{"compound": "Co₂RhMgC", "space_group": "Pmmm, no. 47", "method": "N12", "density of states within about 0.4 eV of the Fermi level [states/eV per atom]": 0.762, "spin polarisation near the Fermi level [%]": -35.66, "largest spin moment on one atom [μB]": 0.535}
{"compound": "ZrHfCTe", "space_group": "P-3m1, no. 164", "method": "rev-vdW-DF2", "remark": "doubtful: it includes the strain energy of another functional's geometry", "formation energy [eV per atom]": -0.95}
{"compound": "WTaSi", "space_group": "Pnma, no. 62", "system": "neutral Si vacancy (V_Si), 24-atom cell, μi = μi(pure element)", "method": "r2SCAN+SOC", "remark": "doubtful: it includes the strain energy of another functional's geometry", "formation energy [eV]": 2.41}
{"compound": "Ag7Cu2", "space_group": "P-1", "system": "(001) surface, 12.0 Å film", "method": "DFT-HSE06", "remark": "doubtful: it includes the strain energy of another functional's geometry", "surface energy [J/m²]": 1.02}
{"compound": "In₂Cd₄CuNaS₈", "space_group": "Amm2, no. 38", "method": "SevenNet-l3i5 (machine-learned potential)", "volume [Å³ per atom]": 25.2}
{"compound": "ordered LaIn₀.₅Ga₀.₅(1 1 0) slab", "space_group": "P4/mmm, no. 123", "system": "10.7 Å thick layer", "method": "PET-OMat-S (machine-learned potential)", "surface energy [J/m²]": 0.69}
{"compound": "AlGa₂N₂As", "space_group": "P3m1, no. 156", "method": "DFT (LDA)", "remark": "doubtful: it includes the strain energy of another functional's geometry", "formation energy [eV per atom]": -0.52}
{"compound": "CdZnHgMgS₄", "space_group": "Cm, no. 8", "method": "DFT-r2SCAN", "electron effective mass [electron masses]": 0.16}
{"compound": "Fr2HgF2Cl2", "space_group": "I4/mmm", "system": "(100) surface, 7.4 Å film", "method": "PET-MAD-S 1.6 (machine-learned potential)", "surface energy [J/m²]": 0.29}
{"compound": "NiBaO₂", "space_group": "P3₁21, no. 152", "method": "rigid-ion Morse (force field)", "volume [Å³ per atom]": 17.3, "observed": "NiBaO2 (Cmcm): volume 15.66 Å³/atom (diffraction)"}
{"compound": "FeCo4Pd3Pt3Cu", "space_group": "Pm", "method": "r2SCAN+rVV10", "remark": "doubtful: it includes the strain energy of another functional's geometry", "energy of mixing from FeCo4Pt6Cu and FeCo4Pd6Cu in the Pmm2 structure [meV/atom]": -9.563}
{"compound": "CrFe4Ir4", "space_group": "I4/mmm", "method": "MACE-MPA-0 (machine-learned potential)", "elastic constant C44 [GPa]": 153.2, "highest zone-centre vibration of the computed cell [cm⁻¹]": 217.9, "Poisson's ratio (Hill average)": 0.269, "longitudinal speed of sound in a polycrystal [km/s]": 4.891, "transverse speed of sound in a polycrystal [km/s]": 2.751, "elastic Debye temperature [K]": 386.0}
{"compound": "PtPd4Ni4", "space_group": "I4/mmm", "system": "(100) surface, 8.0 Å film", "method": "DFT-HSE06", "density of states within about 0.2 eV of the Fermi level [states/eV per atom]": 0.272, "spin polarisation near the Fermi level [%]": -23.80, "largest spin moment on one atom [μB]": 1.428}
{"compound": "HfCoIn5", "space_group": "P4/mmm", "system": "Cd substituting for In (12-fold site), 1 in 20", "method": "DFT-PBEsol", "density of states within about 0.4 eV of the Fermi level [states/eV per atom]": 0.454}
{"compound": "AlZnY₂", "space_group": "Amm2, no. 38", "system": "neutral Zn vacancy (V_Zn), 24-atom cell, μi = μi(pure element)", "method": "DFT-PBEsol", "formation energy [eV]": 1.66}
{"compound": "Nb₃B₂(1 0 1) slab", "space_group": "P4/mbm, no. 127", "system": "7.2 Å thick layer", "method": "DFT-HSE06", "remark": "doubtful: it includes the strain energy of another functional's geometry", "surface energy [J/m²]": 3.63}
{"compound": "TiGeO₄(0 0 1) slab", "space_group": "P2₁/c, no. 14", "system": "7.4 Å thick layer", "method": "DFT-r2SCAN", "electron affinity [eV]": 4.64}
{"compound": "MgMoN2", "space_group": "P63/mmc", "method": "DFT-HSE06", "computed widest gap near the Fermi level [eV]": 1.252, "computed gap between filled and empty levels [eV]": 1.252}
{"compound": "SnTa₂O₆(1 1 0) slab", "space_group": "C2/m, no. 12", "system": "14.1 Å thick layer", "method": "DFT-HSE06", "remark": "doubtful: the cells may differ in a second way, such as a distortion that only some of them made, so their differences needn't come from the stated change", "computed smallest direct gap [eV]": 3.659}
{"compound": "MgHfNi2Bi2", "space_group": "I-42d", "system": "(110) surface, 4.4 Å film", "method": "MS1", "computed band gap [eV]": 0.18}
{"compound": "D03 WTa₃(1 1 0) slab", "space_group": "Fm-3m, no. 225", "system": "6.9 Å thick layer", "method": "r2SCAN+SOC", "density of states within about 0.2 eV of the Fermi level [states/eV per atom]": 1.145}
{"compound": "Pb₄Ir₃CoNb₄", "space_group": "P-43m, no. 215", "method": "DFT-r2SCAN", "volume [Å³ per atom]": 20.1}
{"compound": "ZnBF₅", "space_group": "C2/c, no. 15", "system": "substitutional Ga impurity at the Zn site (Ga_Zn), 1-in-4 replacement", "method": "DFT-PBEsol", "substitution energy [eV]": 1.41}
{"compound": "MgPtIn", "space_group": "I4mm", "system": "(100) surface, 8.7 Å film", "method": "r2SCAN+SOC", "density of states within about 0.2 eV of the Fermi level [states/eV per atom]": 0.326}
{"compound": "CoIrTa₄(1 0 1) slab", "space_group": "P4/mcc, no. 124", "system": "3.9 Å thick layer", "method": "DFT (LDA)", "density of states within about 0.2 eV of the Fermi level [states/eV per atom]": 1.196}
{"compound": "AgCo₃(11-20) slab", "space_group": "P-6m2, no. 187", "system": "3.9 Å thick layer", "method": "DFT-PBEsol", "work function [eV]": 4.48}
{"compound": "Ti2IrO5", "space_group": "C2/m", "system": "(100) surface, 9.6 Å film", "method": "DFT-r2SCAN", "density of states within about 0.2 eV of the Fermi level [states/eV per atom]": 0.207, "largest spin moment on one atom [μB]": 0.094}
{"compound": "Zn₄NbTi", "space_group": "F-43m, no. 216", "system": "neutral Ti-on-Nb antisite (Ti_Nb), simulation box of 24 atoms", "method": "MS2", "density of states within about 0.4 eV of the Fermi level [states/eV per atom]": 0.983}
{"compound": "La₂GeBr₂", "space_group": "P-3m1, no. 164", "method": "HSE06+D3(BJ)", "computed widest gap near the Fermi level [eV]": 0.600, "computed gap between filled and empty levels [eV]": 0.600}
{"compound": "HfSn2Se6", "space_group": "R-3", "system": "Te substituting for Se, 1 in 24", "method": "rVV10", "density of states within about 0.4 eV of the Fermi level [states/eV per atom]": 0.385}
{"compound": "Hf₈C₃N₄", "space_group": "C2/m, no. 12", "method": "HISS", "density of states within about 0.4 eV of the Fermi level [states/eV per atom]": 0.176}
{"compound": "Bi₂Sc₂Sb₂Te₉", "space_group": "Cm, no. 8", "system": "two-dimensional (2D) nanosheet, 1 monolayer", "method": "rVV10", "formation energy [eV per atom]": -0.42}